Calculated properties

- Ag2S [Cmcm]: PET-MAD-S 1.6 (machine-learned potential) mean atomic volume 20.3 Å^3/atom [experiment: Ag2S (P21/c): volume = 17.97 Å³/atom (diffraction)]
- tetragonal CsO2 [I4/mmm]: SevenNet-0 (machine-learned potential) mean atomic volume 24.4 Å^3/atom [experiment: volume = 24.55 Å³/atom (diffraction)]
- Cd8Se4TeS3 [R3m]: GGA-PBE mean atomic volume 29.1 Å^3/atom
- NbWSe4 [Cm]: PBE+D3(BJ) mean atomic volume 20.2 Å^3/atom
- Pb3C2Ge [C2221]: GGA-PBE mean atomic volume 23.1 Å^3/atom
- ordered Sn0.25Si0.25Ge0.5 [I-42d]: LAK mean atomic volume 25.9 Å^3/atom
- Al2AsP [P-4m2]: rSCAN mean atomic volume 21.6 Å^3/atom
- ordered Hf0.5Zr0.5Cl4 [P2]: LDA mean atomic volume 24.5 Å^3/atom